First-principles data

Experiment gives PtSe2 (P-3m1) a volume of 20.18 Å³/atom (diffraction). At the vdW-DF2 level, 1T-PtSe2 [P-3m1] shows a cell volume per atom of 25.0 Å3/atom.

According to PBEsol+SOC, Eu₄Sb₂O [No. 139] (+2.4% biaxial strain in the (001) plane) (remark: doubtful: the average over energy may be far from the value at the Fermi level itself, and can even change the other way) has a DOS near EF (about ±0.2 eV) of 1.640 states/eV per atom.

According to r²SCANh, beta-NiC₂O₄ (remark: doubtful: the result may have an error that comes from the set-up or the analysis) has an onset of the high-absorption region (α ≥ 10/μm) of 4.280 eV, a reflectance R at λ = 589 nm of 10.07 %, a refractive index n (λ = 589 nm) of 1.930, a refractive index n (λ = 193 nm) of 1.949 and a k (193 nm) of 0.735.

According to SOGGA, PdPtSi2 [P4mm] (-0.5% uniaxial strain along [100]) has a DOS near EF (about ±0.2 eV) of 0.186 states/eV per atom, an average vF of 7.362 10⁵ m/s, an E_strain of 0.128 meV/atom and a tension-positive uniaxial stress of -0.530 GPa.

According to PET-MAD-S 1.6 (machine-learned potential), V2CSb [P63/mmc] (+1.5% biaxial strain in the (0001) plane) has an E_strain of 5.537 meV/atom and a mean in-plane normal stress in the tension-positive convention of 4.411 GPa.

According to DFT-LDA, Ce2HfO6 [P-3m1] has a hole conductivity effective mass (directional harmonic mean) of 1.731 m0.

In experiments on CoPt (phase not stated) at ambient pressure, the Young's modulus is 196.13 GPa (tempered after quenching, partly ordered). According to EAM (force field), CoPt [Pmma] (at 20 GPa) has an isotropic shear modulus μ (Hill approximation) of 66.14 GPa, a Young's modulus E in the Hill approximation of 185.1 GPa, a VRH Poisson's ratio of 0.399, a longitudinal sound velocity vl (polycrystalline) of 4.696 km/s, a speed of sound (shear waves, polycrystal) of 1.923 km/s and a ΘD (elastic) of 284.7 K.

At the PET-MAD-S 1.6 (machine-learned potential) level, Sn₃Ge₆Si₅ [No. 160] shows a frequency of the lowest Γ-point optical mode (negative values denote imaginary frequencies) of 31.69 cm^-1.